Calculated properties

Experiment gives FePO4 (Pnma) an ordered moment of 4.15 μB (for Fe, at 2 K, by neutron diffraction, on a powder). DFT (PBEsol) predicts that iron(III) phosphate [P6₄22] (remark: not the ground state) has a largest on-site spin moment of 3.955 μB and an energy relative to the P3121 phase of 11.93 meV per atom. PBE+U predicts that Ba2CrSi2O8 [Pba2] has a largest on-site spin moment of 2.100 μB.